First-principles data

ordered LiZnAs0.5P0.5 (No. 115) was studied in PBEsol, where its volume equals 16.1 Å³ per atom.
Experiment gives CaZn2P2 (P-3m1) a thermal conductivity of 3.3 W/(m K) (295 K, experimental lattice thermal conductivity). CaZn2P2 (P-3m1) was studied in PBEsol, where its lowest optical phonon at the zone centre (negative if imaginary) equals 92.78 cm⁻¹, its mean lattice thermal conductivity at 300 K equals 6.786 W/(m K), its lattice thermal conductivity across the c axis at 300 K equals 7.673 W/(m K), its lattice thermal conductivity along the c axis at 300 K equals 5.013 W/(m K) and its mean lattice thermal conductivity at 300 K with a single isotope of each element equals 7.011 W/(m K).
Ga3P2Sb (No. 119) was studied in PET-OMAD-S (machine-learned potential), where its shear modulus (Hill average) equals 35.80 GPa, its Young's modulus (Hill average) equals 90.87 GPa, its elastic constant C11 equals 118.8 GPa, its elastic constant C12 equals 28.17 GPa, its elastic constant C13 equals 49.02 GPa and its elastic constant C33 equals 99.83 GPa.
Mg2ZnO3 (No. 139) was studied in PBEsol on HSE06 bands + SOC, where its electron mobility at 300 K (mean over directions) equals 266.2 cm²/(V s), its electron mobility at 300 K (in the basal plane) equals 269.9 cm²/(V s), its electron mobility at 300 K (along c) equals 258.9 cm²/(V s), its electron mobility at 300 K (in the strained plane, on average) equals 269.9 cm²/(V s) and its electron mobility at 300 K (normal to the strained plane) equals 258.9 cm²/(V s).